Calculated properties

Task: estimate the SevenNet-0 (machine-learned potential) result for ZnTe ((001) in-plane biaxial strain of -1.2%).
Answer: atomic volume 29 A^3/atom
In the lab, unstrained ZnTe (F-43m) shows a volume of 28.22 Å³/atom (diffraction).